{"compound": "orthorhombic V4WRu3", "space_group": "Pmmm", "method": "r²SCAN", "sizes of spin moments (with spin-orbit coupling, W) [μB]": 0.15, "net spin moment (with spin-orbit coupling) [μB per formula unit]": 1.31}
{"compound": "tetragonal Pt5ZnTe", "space_group": "P4/mmm", "method": "r²SCAN", "states at the Fermi level per eV per atom of its element (Pt 5d)": 0.21, "states at the Fermi level per eV per atom of its element (Zn 3d)": 0.001, "states at the Fermi level per eV per atom of its element (Te 5s)": 0.029, "states at the Fermi level per eV per atom of its element (Te 5p)": 0.072}
{"compound": "tetragonal KNa2PS4", "space_group": "I-42m", "method": "r2SCAN+rVV10", "electron effective mass [m_e]": 0.70}
{"compound": "cubic Cs2NaInI6", "space_group": "Fm-3m", "method": "r2SCAN+rVV10", "calculated least direct gap [eV]": 1.11, "calculated band gap with spin-orbit coupling [eV]": 0.92}
{"compound": "Y3Ir2Si", "space_group": "Pnma", "method": "r²SCAN", "states at the Fermi level [per eV per atom]": 0.71}
{"compound": "rhombohedral SrMgSbI", "space_group": "R-3m", "method": "r2SCAN+rVV10", "mean Bader basin volume (Sr) [Å³]": 20.7, "mean Bader basin volume (Mg) [Å³]": 7.7, "mean Bader basin volume (Sb) [Å³]": 57.1, "mean Bader basin volume (I) [Å³]": 55.9}
{"compound": "trigonal C7H10Cl3NO4", "space_group": "P3_1", "method": "r2SCAN+rVV10", "electrons per atom (filled shells, C 2p)": 2.5, "band centre from the valence band top (filled shells, C 2p) [eV]": -4.66, "electrons per atom (filled shells, H 1s)": 0.6, "band centre from the valence band top (filled shells, H 1s) [eV]": -5.12, "electrons per atom (filled shells, O 2p)": 4.7, "band centre from the valence band top (filled shells, O 2p) [eV]": -2.83}
{"compound": "tetragonal La2PdPt4Si3", "space_group": "P-4m2", "method": "r²SCAN", "density [g/cm³]": 11.1}
{"compound": "monoclinic ZnP2", "experiment": "density = 3.55 g/cm³ (β, monoclinic), bulk modulus = 64.5 GPa (single crystal, ultrasonic velocities); ZnP2 (P43212): shear modulus = 39.3 GPa (by ultrasound, on a single crystal)", "method": "r²SCAN", "shear modulus [GPa]": 47.1, "Young's modulus [GPa]": 117, "Poisson ratio": 0.24, "density [g/cm³]": 3.59, "hydrostatic bulk modulus [GPa]": 75.5, "universal anisotropy index": 0.38}
{"compound": "trigonal Sc3Au4Zn2Ga2", "space_group": "P-3m1", "method": "r²SCAN", "remark": "elastically unstable", "density [g/cm³]": 9.64}
{"compound": "Cs2PdC2", "space_group": "P-3m1", "method": "r²SCAN", "hole mass (in the ab plane) [m_e]": 19, "hole mass (along c) [m_e]": 0.26}
{"compound": "monoclinic Ca13Ga14", "space_group": "C2/m", "method": "r²SCAN", "mean Bader charge (Ca) [e]": 1.29, "mean Bader charge (Ga) [e]": -1.20}
{"compound": "KCu4MgV3O13", "space_group": "P21/m", "method": "HSE", "sizes of the largest moments within atomic spheres (Cu) [μB]": 0.75, "sizes of the largest moments within atomic spheres (O) [μB]": 0.17}
{"compound": "CaAu2Al", "space_group": "Pnma", "method": "r²SCAN", "volume [Å³/atom]": 20}
{"compound": "Ca4TcN5", "space_group": "I4", "method": "r2SCAN shifted to the HSE06 gap", "refractive index at long wavelengths": 2.91, "electronic permittivity": 8.49, "refractive index at 589 nm": 4.43, "birefringence at long wavelengths": 0.580, "birefringence at 589 nm": 2.174, "onset of direct absorption at 1 per μm [eV]": 2.07}
{"compound": "orthorhombic Sc7Cu2Te2", "space_group": "Imm2", "method": "r²SCAN", "electrons per atom (filled shells, Sc 3d)": 1.9, "band centre from the Fermi level (filled shells, Sc 3d) [eV]": -1.46, "electrons per atom (filled shells, Cu 3d)": 9.6, "band centre from the Fermi level (filled shells, Cu 3d) [eV]": -3.48, "electrons per atom (filled shells, Te 5s)": 1.7, "band centre from the Fermi level (filled shells, Te 5s) [eV]": -12.63}